Simulation summary

MgRhNiIn in F-43m, cubic
functional: HSE06
theoretical band gap Eg: 0.00 eV

4H-ZnS, shear strain of +5.4% between the [0001] and [1-100] directions
functional: PBEsol
harmonic average of the effective mass of holes over crystal directions: 0.412 m₀
energy difference ΔE with respect to the unstrained lattice: 5.110 meV/atom
shear component of the stress tensor: 1.575 GPa
experimental value: unstrained ZnS (phase not stated): hole mass 0.58 m_e

AsTe in Fm-3m, +1% uniaxial strain along [001], other dimensions held
functional: HISS+SOC
mean density of states in a window of roughly ±0.2 eV centred on EF: 0.451 states/eV per atom
mean magnitude of the group velocity on the Fermi surface: 16.29 10⁵ m/s
energy difference ΔE with respect to the unstrained lattice: 1.140 meV/atom
σ (uniaxial, tension positive): 1.572 GPa

ordered LiGaSe1.5S0.5 in Fmm2, orthorhombic
functional: r2SCAN
formation energy: -0.94 eV/atom

Hg2Zn3SSe4 in R3m
functional: r2SCAN
effective mass of electrons: 0.06 m₀

Sr5Ag in P4/mmm, -2% biaxial strain in the (100) plane
functional: r²SCAN+SOC
theoretical band gap Eg: 0.00 eV

MnF3 in Pm-3m, cubic, ISPIN = 1
functional: vdW-DF-cx
mean density of states in a window of roughly ±0.4 eV centred on EF: 1.390 states/eV per atom

CaIrO3-type MgGeO3, -1% (001) biaxial strain
functional: r2SCAN
volume per atom: 8.9 Å3/atom
experimental value: unstrained MgGeO3 (C2/c): volume 10.88 Å³/atom (293 K, diffraction)

ordered W0.25Mo0.75S0.5Se1.5 in P-6m2, hexagonal
functional: LDA
theoretical Eg^dir: 0.660 eV

ordered Cs0.5Rb0.5LaO2 in P-6m2, hexagonal
functional: HSE06
lattice constant a: 3.742 angstrom
cell length c: 13.45 angstrom
mass density: 5.704 g/cm^3
mean nearest-neighbor separation: 2.614 angstrom
shortest O–neighbor distance in the first coordination shell: 2.461 angstrom
maximum distance from O to its first-shell neighbors: 2.462 angstrom

Sn6Si3C in I-4m2, tetragonal, at p = 4 GPa
functional: HSE06
theoretical band gap Eg: 0.00 eV

hcp Fe in P63/mmc
functional: PBEsol
theoretical band gap Eg: 0.00 eV
experimental value: Fe (Im-3m): band gap 0 eV (a metal, no gap)

Co6CuAg in Pmm2, orthorhombic, at p = 10 GPa
functional: r2SCAN
lattice constant a: 4.059 angstrom
cell length b: 5.076 angstrom
cell length c: 4.337 angstrom
mass density: 9.754 g/cm^3
mean nearest-neighbor separation: 2.424 angstrom
shortest Co–neighbor distance in the first coordination shell: 2.369 angstrom

orthorhombic CsPbBr3, ε_[010] = -0.8%, uniaxial
functional: SOGGA11-X
theoretical Eg^dir: 5.426 eV
median energy of optical transitions: 9.027 eV

KTcCl6 in R-3m, rhombohedral
functional: r2SCAN
formation energy: -1.09 eV/atom

Rb6H4ClF in C2/m, monoclinic
functional: HSE06
mean Rb-site bond distance (CN = 6): 3.050 angstrom

perovskite-type RbTaO3, in the KTaO3 lattice
functional: r²SCAN+SOC
theoretical band gap Eg: 2.45 eV

PbClI in Pnma
functional: LDA (VWN)
remark: doubtful
harmonic average of the effective mass of holes over crystal directions: 1.623 m₀

As4SiS8 in F-43m, cubic, at p = 4.5 GPa
functional: r2SCAN
harmonic average of the effective mass of holes over crystal directions: 0.553 m₀
median energy of optical transitions: 3.988 eV

HgInGa4Se8 in P-42m, tetragonal, -0.5% (001) biaxial strain
functional: PBEsol
mean density of states in a window of roughly ±0.4 eV centred on EF: 0.288 states/eV per atom

PtNi3Ge2 in P3m1
functional: r2SCAN
mean density of states in a window of roughly ±0.4 eV centred on EF: 0.494 states/eV per atom

BaZrPd2Sb2 in P-3m1, trigonal, +1.5% (0001) biaxial strain
functional: r2SCAN
volume per atom: 25.4 Å3/atom

Na2Li4Ac2BiSb3 in Cm
functional: PET-MAD-S 1.6 (machine-learned potential)
remark: without LO-TO splitting
highest Γ-point phonon frequency: 341 1/cm

Y7LuC3N in R3m, rhombohedral, at p = 3 GPa
functional: r²SCAN+SOC
volume per atom: 21.3 Å3/atom